Calculated properties

Ti-Ni-Cu-Al compound TiNiCuAl, (110)-oriented slab, t ≈ 8 Å, outermost Al atoms replaced with Pt / HSEsol / calculated band gap E_g 0.0 eV
hafnium palladium silicide Hf2PdSi2 in Immm / DFT-HSE06 / calculated band gap E_g 0.0 eV
barium zinc silicide BaZnSi in P63/mmc, (11-20) facet, slab thickness = 4.3 Å / DFT-HSE06 / calculated band gap E_g 0.9 eV
LaVO4 in I41/a, (001) surface, 5.9 Å film / DFT-HSE06 / calculated band gap E_g 5.0 eV [measured: bulk LaVO4 (monoclinic monazite, P21/c): band gap 3.4 eV (powder, 300 K, diffuse reflectance)]
Nb-W-Mo compound Nb3W4Mo in P4mm / r2SCAN+D3(BJ)-ATM+SOC / calculated band gap E_g 0.0 eV
Al2Br5ISn in P1 / HSE06+D3 / calculated band gap E_g 3.1 eV
lanthanum palladium silicide LaPdSi in P63/mmc, (11-20) facet, slab thickness = 4.2 Å / HSE12s / calculated band gap E_g 0.0 eV
Pd-Ni-Al compound Pd4NiAl5 in P4/mmm, (1 1 0) facet, slab thickness = 4.2 Å / BEEF-vdW / calculated band gap E_g 0.0 eV
Sr-Au-Ag compound SrAuAg2 in R3m / MS0 / calculated band gap E_g 0.0 eV
CuInSn2 in P4/mmm, (110) surface, 11.3 Å film / DFT-HSE06 / calculated band gap E_g 0.0 eV
Cr-Ni compound CrNi2 in I4/mmm, (0 0 1) facet, slab thickness = 5.3 Å / DFT-HSE06 / calculated band gap E_g 0.0 eV
orthorhombic perovskite NaO3Os / DFT-HSE06 / calculated band gap E_g 0.0 eV [measured: band gap 0.1 eV (extrapolated to 0 K, by optical conductivity)]
MgTaRuIr in F-43m, (110) surface, 6.6 Å film / HLE16 / calculated band gap E_g 0.0 eV
scandium nickel aluminum silicide Sc2NiAl4Si2, (001)-oriented slab, about 9 Å thick, orientation given in the ordered crystal's axes, with magnesium in place of the outermost scandium / DFT-HSE06 / calculated band gap E_g 0.0 eV
Ag-Zn-In compound Ag3ZnIn3 in P63/mmc, (0001) facet, slab thickness = 4.5 Å / DFT-HSE06 / calculated band gap E_g 0.0 eV
indium gallium phosphide In2Ga3P5 in Imm2 / DD-r2SCANH / calculated band gap E_g 2.1 eV [measured: Ga0.6In0.4P (alloy, F-43m): optical gap 1.85 eV (approximate, 3.5-4 nm film made by ion implantation on GaP(111), optical absorption)]
Y6PdBi2 in P-62m, (10-10) surface, 14.5 Å film / r2SCAN+D3(BJ)-ATM / calculated band gap E_g 0.0 eV
Ta-Nb compound TaNb11, (001)-oriented slab, t ≈ 15 Å, outermost Nb atoms replaced with Ti / HSEsol / calculated band gap E_g 0.0 eV
Mo2S2SeTe in Pm, sheet, 3 layers / HSE06+D3(BJ) / calculated band gap E_g 0.6 eV
Zn4O3S in I-42m, (100) surface, 7.2 Å film / DFT-PBEsol / calculated band gap E_g 0.3 eV
Nb-W-Mo compound NbW2Mo in Immm, (0 1 0) facet, slab thickness = 9.0 Å / DFT-PBEsol / calculated band gap E_g 0.0 eV
rubidium lithium bismuth chloride RbLi2BiCl6 in R-3, (11-20) facet, slab thickness = 9.9 Å / DFT-PBEsol / calculated band gap E_g 3.3 eV
Co-In-Bi compound CoIn6Bi2 in P-62m / PBEsol+DMFT / calculated band gap E_g 0.0 eV
Al2O3 in Cmc21 / HSEsol / calculated band gap E_g 6.0 eV [measured: Al2O3 (α, R-3c): band gap 8.7 eV (single crystal)]
double perovskite La2O6TiZn(0 1 0) slab, slab thickness = 5.6 Å / DFT-HSE06 / calculated band gap E_g 4.5 eV [measured: bulk La2O6TiZn (P21/c): band gap 3.9 eV (powder, diffuse reflectance)]
RbCsAu4P2 in F222 / DFT-r2SCAN / calculated band gap E_g 1.4 eV
Pd-Au-Ag-Cu compound PdAuAgCu in P4mm, (1 1 0) facet, slab thickness = 8.1 Å / DFT-r2SCAN / calculated band gap E_g 0.0 eV
NNp2Sb(11-20) slab in R-3m, slab thickness = 6.7 Å / DFT-PBEsol / calculated band gap E_g 0.0 eV
ScSe3Si in R-3 / HSE06+D3(BJ) / calculated band gap E_g 2.0 eV
BaMg2FeH8 in P-3m1, (10-10) surface, 3.9 Å film / HISS / calculated band gap E_g 4.3 eV
Cs-Cd-Pb compound Cs2CdPb in Cmcm / PBEsol+D3(BJ) (remark: doubtful: the result may owe much to the strain of another method's geometry) / calculated band gap E_g 0.2 eV
Sc4Ru3Si in P4/mmm, (110) surface, 4.6 Å film / DFT-PBEsol / calculated band gap E_g 0.0 eV